PBE+D3(BJ) run on HfS2 (space group P63/mmc), sheet, 4 layers finished: cleaving energy = 0.40 J/m2
DFT (PBEsol) run on D022 vanadium trialuminide(100), 7.5 Å film finished: mean density of states in a window of roughly ±0.2 eV centred on EF = 0.672 states/eV per atom, spin polarization near EF = -3.83 %, maximum local spin moment = 0.802 Bohr magnetons
DFT (PBE) run on LiMnS2 (space group R-3m), (11-20) surface, 3.5 Å film (remark: not the ground state) finished: magnetic moment = 1.00 μB/atom
PET-OMat-S (machine-learned potential) run on Hf3Sn3N8 (space group R-3m, no. 166), neutral tin vacancy (6-fold site), 28-atom cell, from the pure elements finished: energy of formation = 6.63 eV
DFT (PBEsol) run on Mg6S5Se (space group P3m1, no. 156) finished: calculated max. energy gap near EF = 2.649 eV, calculated HOMO-LUMO energy gap ΔEHL = 2.649 eV
MACE-MPA-0 (machine-learned potential) run on AgFeAs(001) (space group P4/nmm, no. 129), 18.0 Å film finished: specific surface energy = 0.55 J/m2
DFT-LDA run on ordered WS0.5Se1.5 (space group C2/m, no. 12), 2D sheet, 1 layer finished: calculated lowest direct bandgap = 1.608 eV
PET-OMat-S (machine-learned potential) run on ordered GeS0.2Te0.8(010) (space group Cm, no. 8), 4.1 Å film finished: specific surface energy = 0.18 J/m2
DFT (PBE) run on InAl2P2As (space group Imm2, no. 44) finished: calculated lowest direct bandgap = 1.249 eV
DFT-LDA run on boron nitride (space group Fmm2, no. 42), 2D sheet, 1 layer finished: cleaving energy = 0.15 J/m2
DFT (PBEsol) run on Ga2AlSbAs2(11-20) (space group P3m1, no. 156), 8.2 Å film finished: IP = 4.91 eV
DFT (PBE) run on delta-titanium nitride, neutral nitrogen vacancy, 32-atom cell, Ti-rich finished: energy of formation = -0.91 eV
PBE+D3(BJ) run on BiSbTe3 (space group P2/m, no. 10) finished: bulk elastic modulus = 38 GPa
PBE0@PBE run on orthorhombic tin monosulfide(110) (space group Pnma, no. 62), 5.7 Å film finished: CBM depth below vacuum = 3.92 eV [observed: SnS (Pnma): electron affinity = 3.65 eV (single crystal, 300 K, XPS and IPES)]
DFT (PBE) run on hexagonal Ni3Sn finished: average volume per atom = 13.0 Å³/atom [observed: volume = 12.89 Å³/atom (diffraction)]
DFT-LDA run on Ga2CO (space group P3m1, no. 156) finished: mean density of states in a window of roughly ±0.4 eV centred on EF = 0.108 states/eV per atom